Q: What does WC give for AgSO3 in P2_1/m, monoclinic?
A: The calculated direct band gap is 1.553 eV.

Task: estimate the HSE06 result for Zr2AgAuZn2 intermetallic in P-6m2, hexagonal (at 5 GPa) (remark: without LO-TO splitting).
Answer: top zone-centre optical mode 246 cm^-1

Task: estimate the SevenNet-l3i5 (machine-learned potential) result for nickel vanadium phosphide (NiVP2) in P6_3/mmc, hexagonal.
Answer: E_form -0.58 eV atom⁻¹

Task: estimate the PET-OMat-S (machine-learned potential) result for CaF2 in Fm-3m.
Answer: V/N 14.0 Å3/atom
In experiments on CaF2 (Fm-3m), the volume is 13.59 Å³/atom (diffraction).